Calculated properties

* β-molybdenum disilicide, neutral lithium in an interstitial position (Liᵢ), supercell of 27 atoms, under molybdenum-rich conditions: GGA-PBEsol (remark: doubtful) defect formation energy 4.89 eV
* Sr2Pb3 (P4/mbm): GGA-PBE volume 35.7 Å³/atom; vs observed: volume = 34.18 Å³/atom (293 K, diffraction)
* AgCu₂Al₃ (P2/m, No. 10), neutral silver vacancy defect (VAg), supercell of 36 atoms: r²SCAN density of states within about 0.4 eV of the Fermi level 0.304 states/eV per atom
* YScInAlN4 (Pm): r²SCAN (remark: doubtful: it includes the strain energy of another functional's geometry) energy of mixing from YSc2AlN4 and YIn2AlN4 in the R3m structure 20.73 meV/atom
* ordered Hg₀.₅Zn₀.₅Cl₂, 2D sheet: GGA-PBE (remark: doubtful) lattice constant b 6.563 Å, mean distance to the nearest neighbour 2.514 Å
* CdZnSe2 (R3m), (11-20) surface, 8.3 Å film: GGA-PBEsol electron affinity 4.14 eV
* LaHg₂ (P6/mmm, No. 191): WC density of states within about 0.2 eV of the Fermi level 0.683 states/eV per atom, mean Fermi velocity 5.628 10⁵ m/s
* ordered Sc₀.₅Ga₀.₅N(010) surface (Pmmn, No. 59), 6.7 Å thick film: DFT-LDA electron affinity 3.08 eV
* HfSnO₄(010) surface (P2₁/m, No. 11), 5.2 Å thick film: HSE06@PBE calculated smallest direct gap 3.600 eV
* PtGa₄(110) surface (Ccce, No. 68), 7.6 Å thick film: PET-OMat-S (machine-learned potential) surface energy 0.61 J/m2
* zinc-blende titanium carbide (F4̄3m, No. 216): GGA-PBE lattice constant a 4.729 Å, density 3.760 g/cm³, mean distance to the nearest neighbour 2.048 Å, shortest distance between two atoms 2.048 Å; vs observed: TiC (cubic, Fm-3m): density = 4.9 g/cm³
* MoSSe (P3̄m1, No. 164), 2D sheet, 2-layer slab: PBE+D3(BJ) mean distance to the nearest neighbour 2.446 Å, height between the outermost atoms 9.407 Å, mean spacing of the layers 6.103 Å
* M'-type yttrium tantalate(010) surface, 16.3 Å thick film: vdW-DF2 (remark: doubtful: it includes the strain energy of another functional's geometry) surface energy 0.70 J/m2
* Sr2PdO3 (Immm), Au substituting for Pd, 1 in 5: GGA-PBEsol (remark: doubtful: the moment doesn't fit the electron count, so bands are partly filled on this k-mesh) net spin moment of the cell 0.555 μB, largest spin moment on one atom 0.111 μB
* Pd5Ni (P-3m1), (10-10) surface, 9.6 Å film: GGA-PBE net moment 0.41 μB/atom
* ordered InSe₀.₅S₀.₅ (R3m, No. 160): SevenNet-l3i5+D3(BJ) (machine-learned potential) lowest optical phonon at the zone centre (negative if imaginary) 32.04 cm⁻¹